Compound & Space group & System & Functional & Average volume per atom [A^3/atom] & expt. \\
\hline
monoclinic IrCoNi$_2$Si$_4$ & Pm & under biaxial strain of +2.4% in the (001) plane & PET-OMat-S (machine-learned potential) & 13.0 & - \\
hexagonal In$_3$GaN$_4$ & P6$_3$mc & under biaxial strain of +1% in the (10$\bar{1}$0) plane & GFN1-xTB (tight binding) & 16.3 & - \\
monoclinic Cd$_3$ZnSe$_4$ & P2$_1$ & - & PBE & 27.8 & - \\
TiSiO4 & F-43m & - & PBEsol & 20.6 & - \\
SbNbSe4 & Cmmm & - & PET-MAD-S 1.6 (machine-learned potential) & 26.8 & - \\
orthorhombic Pb$_3$HfNb$_2$O$_9$ & Cmmm & - & MACE-MPA-0 (machine-learned potential) & 14.1 & - \\
orthorhombic SiO$_2$ & Ima2 & +1% uniaxial deformation along [100] & PBEsol & 18.2 & unstrained SiO2 (P3221): volume 12.55 Å³/atom (diffraction) \\
Re3Co5 & Pmm2 & +1.2% biaxial strain in the (010) plane & PBEsol & 12.2 & - \\
NiCu & Pm-3m & - & PBE & 11.4 & - \\
calcite-type VBO$_3$ & R$\bar{3}$c & - & PET-OMat-S (machine-learned potential) & 9.4 & volume 8.64 Å³/atom (diffraction) \\
Mg2CdZnTe4 & P3m1 & P3m1 order with 30% unlike pairs & LDA & 31.7 & - \\
cubic Ga$_4$Sb$_3$P & P$\bar{4}$3m & - & r2SCAN & 26.5 & - \\
tetragonal Mg$_4$SeTe$_3$ & P$\bar{4}$m2 & - & PBE & 32.4 & - \\
B11 TiCu & - & - & r2SCAN & 14.2 & volume 14.22 Å³/atom (diffraction) \\
Pb2ZrSnO6 & Pmm2 & -0.5% biaxial strain in the (001) plane & PET-OMAD-S (machine-learned potential) & 14.0 & - \\
monoclinic Li$_2$TaNbO$_6$ & C2 & -1% uniaxial deformation along [010] & MACE-MPA-0+D3(BJ) (machine-learned potential) & 11.9 & - \\
rhombohedral GaB$_4$N$_5$ & R3m & under biaxial strain of -1% in the (10$\bar{1}$0) plane & r2SCAN & 6.8 & - \\
rhombohedral In$_2$TeSe & R3m & - & LDA & 30.8 & - \\
rhombohedral TaNb$_2$WGe$_4$ & R3m & - & PBE & 18.0 & - \\
FeNbSe4 & P-6m2 & -0.75% uniaxial strain along [11-20] & rev-vdW-DF2 & 20.2 & - \\
WTiSi4 & Cmme & - & r2SCAN & 13.7 & - \\
cubic Ca$_2$FeH$_6$ & Fm$\bar{3}$m & - & PBE & 9.6 & - \\
rhombohedral WMo & R$\bar{3}$m & pressure: 9 GPa & PBEsol & 15.4 & - \\
Zn3HgSe4 & Pm & -1% biaxial strain in the (010) plane & PBEsol & 23.7 & - \\